Simulation summary

Within PBEsol+D3(BJ), a sheet of LuTlAsCl (R3m) (1 layer) (remark: doubtful: it includes the strain energy of another functional's geometry) is found to have a formation energy from the elements of -1.08 eV per atom.
Within DFT (PBE), N4VZr3 (#65) (remark: doubtful: it includes the strain energy of another functional's geometry) is found to have a formation energy from the elements of -1.51 eV per atom.
Within DFT-LDA, AlCu6Ir (#123) is found to have an electronic DOS in a window of about ±0.4 eV centered on the Fermi energy of 0.350 states/eV per atom.
Within PBE0, Ge2SbScTe5 (#156) is found to have a computed widest DOS gap near the Fermi level E_F of 1.287 eV and a computed E_LUMO − E_HOMO of 1.287 eV.
Within DFT (PBEsol), a film, in (101) orientation, of AlTh2 (t ≈ 9 Å, outermost Al atoms replaced with In) is found to have a computed band gap of 0.00 eV.
A neutral Se vacancy (next to 2 Mo and 1 Nb) in Nb2WMoSe8 (Pmm2) (24-atom cell) was studied in r2SCAN+D3(BJ) (remark: doubtful: the cells may differ in a second way, such as a distortion that only some of them made, so their differences needn't come from the stated change), where its electronic DOS in a window of about ±0.4 eV centered on the Fermi energy equals 0.382 states/eV per atom.
the (001) AgAu4 surface (#71) (7.4 Å thick film) was studied in r2SCAN+D3(BJ), where its workfunction equals 5.01 eV.
the (100) C2NbTa surface (#12) (11.1 Å thick film) was studied in r2SCAN meta-GGA, where its computed band gap equals 0.00 eV.
Within r2SCAN meta-GGA, the neutral Sn vacancy (VSn) (site 1 of 2) in LiO6SbSn2 (#146) (supercell size: 30 atoms, reference: pure elements) (remark: doubtful: it includes the strain energy of another functional's geometry) is found to have a formation energy E_f of 3.34 eV.
the (010) AlAs3Ga3Sb surface (#8) (10.2 Å thick film) was studied in HSE06@PBE, where its ionization potential (IP) equals 5.22 eV.
the (100) Si2TaTi surface (#71) (7.1 Å thick film) was studied in DFT-LDA (remark: doubtful), where its electronic DOS in a window of about ±0.2 eV centered on the Fermi energy equals 0.694 states/eV per atom.
GeO8Si2Sn (#1) was studied in PW91 (remark: doubtful: it includes the strain energy of another functional's geometry), where its formation energy from the elements equals -2.11 eV per atom.
Within DFT (PBEsol), zinc metasilicate (#72) is found to have a lattice parameter a of 9.354 Å, a b-axis length of 10.91 Å and a c of 5.488 Å.
the (11-20) CdHgS2 surface (#160) (8.4 Å thick film) was studied in PET-OMat-S (machine-learned potential), where its surface formation energy equals 0.25 J/m².
Cd2MgZnS3Te (Pm) was studied in DFT (PBEsol), where its longitudinal wave velocity of the polycrystalline aggregate equals 4.233 km/s, its polycrystalline shear wave velocity equals 2.011 km/s and its Debye temperature (elastic) equals 230.6 K.
Sb substituting for Pb in a sheet of PbBr2 (11.1% Sb) was studied in DFT (PBE) (remark: doubtful), where its net μ_spin per cell equals 0.500 Bohr magnetons and its maximum local spin moment equals 0.162 Bohr magnetons.
L21 Co2FeGe was studied in DFT (PBEsol), where its net magnetic moment μ equals 1.34 Bohr magnetons per atom. When it is measured, the saturation moment per atom is 1.48 μB (Heusler).
Within r2SCAN meta-GGA, MoP (P63/mmc) is found to have a formation energy from the elements of -0.65 eV per atom.
NiAs-type AuSn was studied in PET-OMat-S (machine-learned potential), where its volume per atom equals 23.9 Å³ per atom. In the lab, it shows a volume of 22.35 Å³/atom (diffraction).
Within DFT (PBEsol), Pb2LaNbS3O3 (Pmm2) is found to have a D_calc of 5.216 g/cm3, an avg. NN distance r_NN of 2.264 Å, a lattice parameter a of 3.933 Å, a b-axis length of 10.14 Å, a c of 6.308 Å and an avg. NN distance (O) of 1.988 Å.
Within MS2, the (0001) Co2Mn surface (#164) (11.9 Å thick film) (remark: doubtful) is found to have a density of states at the Fermi energy of 1.307 states/eV per atom.
Within mBJ, a neutral Al interstitial (Al(i)) in Al4GeO8 (#12) (supercell of 26 atoms) is found to have a net μ_spin per cell of 1 Bohr magnetons and a maximum local spin moment of 0.142 Bohr magnetons.
Within DFT-LDA, the (010) AsCa4I2P surface (#12) (6.5 Å thick film) (remark: doubtful: it includes the strain energy of another functional's geometry) is found to have a surface formation energy of 0.90 J/m².
Ta substituting for W (TaW) (site 1 of 2) in CaO8SrW2 (#82) (sublattice concentration 1/4) was studied in HSE06 hybrid DFT, where its computed widest DOS gap near the Fermi level E_F equals 4.679 eV, its computed E_LUMO − E_HOMO equals 0.291 eV, its net μ_spin per cell equals 1 Bohr magnetons and its maximum local spin moment equals 0.335 Bohr magnetons.